First-principles data

With SevenNet-0 (machine-learned potential), we obtain for tetragonal TaSbO5 (space group I4mm) a V/N of 18.9 A^3/atom.
Calculations on layered LiCoO2 (space group R-3m) with PBEsol yield a V/N of 7.9 A^3/atom. Experimentally, LiCoO2 (R-3m) has a volume of 8.06 Å³/atom (diffraction).
With LDA, we obtain for tetragonal BaIn4Si3 (space group P4/mmm) a V/N of 24.3 A^3/atom.
With SevenNet-0 (machine-learned potential), we obtain for orthorhombic ordered Hf0.25Zr0.75Se2 (space group Amm2) a V/N of 23.8 A^3/atom.
Calculations on LaYAl2O6 (space group R32) with PBE yield a V/N of 10.8 A^3/atom.
Calculations on cubic AgNi2Al (space group F-43m) with PBE yield a V/N of 13.3 A^3/atom.
With r²SCAN+D3(BJ), we obtain for spinel CdAl2O4 (space group Fd-3m) a V/N of 10.4 A^3/atom.
With r2SCAN, we obtain for orthorhombic MoW2O9 (space group Cmmm) (+3% [001] uniaxial strain) a V/N of 15.3 A^3/atom.
With SevenNet-0+D3(BJ) (machine-learned potential), we obtain for hexagonal Y2OTe2 (space group P-6m2) (-1% [0001] uniaxial strain) a V/N of 26.8 A^3/atom.
Calculations on cubic Si4GeC3 (space group P-43m) (-0.5% [111] uniaxial strain) with SevenNet-l3i5 (machine-learned potential) yield a V/N of 12.8 A^3/atom.
Calculations on hexagonal ordered Ta0.5Nb0.5N (space group P-6) (-3% [0001] uniaxial strain) with PBE yield a V/N of 11.3 A^3/atom.
With PBE, we obtain for monoclinic Ga3AlP3As (space group Cm) (ε_biax = +0.8% in the (001) plane) a V/N of 21.7 A^3/atom.
Calculations on monoclinic ordered CoGe0.5Si0.5 (space group P21) (-1.5% [001] uniaxial strain) with PBE yield a V/N of 11.6 A^3/atom.
Calculations on orthorhombic BaCa2P2 (space group Cmc21) with PBEsol yield a V/N of 28.4 A^3/atom.
Calculations on orthorhombic GaB5N4P2 (space group Amm2) (pressure: 1 GPa) with MACE-MPA-0+D3(BJ) (machine-learned potential) (remark: doubtful: it relaxed to a cell whose proportions differ from the given one's by over 8%) yield a V/N of 11.5 A^3/atom.
Calculations on hexagonal SiC (space group P-6m2) with PBE yield a V/N of 9.1 A^3/atom. In experiments on SiC (R3m), the volume is 10.33 Å³/atom (diffraction).